As measured, Mo2Se3Te (alloy, P63/mmc) has an optical gap of 1.42 eV (1 layer, photoluminescence peak). According to HSE06@PBE, Mo$_2$Se$_3$Te (#156) (biaxial ε$_∥$ = -2.4%, (0001) plane) has a calculated direct gap E$_g$,dir of 1.613 eV.
At the DFT-PBE level, LaSbTe (#129) (biaxial ε$_∥$ = +1.6%, (110) plane) shows a strain energy E$_s$ of 6.139 meV/atom and a half-trace of the in-plane stress tensor (compression negative) of 1.863 GPa.